Simulation summary

| Compound | Symmetry | System | Functional | Result | lab value |
|---|---|---|---|---|---|
| CdSrLi₂N₂ | No. 166 | - | HSE | calculated min. direct gap 1.81 eV | - |
| YMgAgP2 | P3m1 | - | HSE | calculated min. direct gap 2.12 eV | - |
| T-lanthanum cuprate | No. 139 | - | HSE | calculated min. direct gap 3.16 eV; density ρ 7.16 g cm⁻³; decomposition energy ΔEd (compound minus competing phases) 42 meV per atom | La2CuO4 (Cmce): density 7.03 g/cm³ (single crystal, annealed in N2) |
| AuPS₄ | No. 132 | - | HSE | calculated min. direct gap 2.46 eV | - |
| ThAs2O7 | Cmcm | - | GGA-PBE | calculated min. direct gap 4.09 eV | - |
| quartz-type boron phosphate | No. 152 | - | r²SCAN | calculated min. direct gap 8.20 eV | - |
| double perovskite NbCoSr₂O₆ | No. 225 | - | HSE | calculated min. direct gap 3.81 eV | - |
| Mg₈CaO₉ | No. 71 | - | HSE | calculated min. direct gap 6.21 eV | - |
| aluminum nitride (AlN) | No. 225 | - | HSE | calculated min. direct gap 7.35 eV; density ρ 4.16 g cm⁻³; decomposition energy ΔEd (compound minus competing phases) 145 meV per atom | AlN (2H, P63mc): density 3.26 g/cm³; AlN (F-43m): smallest direct gap 5.93 eV (film, spectroscopic ellipsometry) |
| lithium periodate (LiIO₄) | No. 13 | - | HSE | calculated min. direct gap 3.29 eV | - |
| Bi4Te3Se3 | Pmn21 | no spin | r²SCAN+rVV10 | calculated min. direct gap 0.92 eV | - |
| lead tetrafluoride (PbF₄) | No. 139 | spin-unpolarized | r²SCAN | calculated min. direct gap 2.92 eV | - |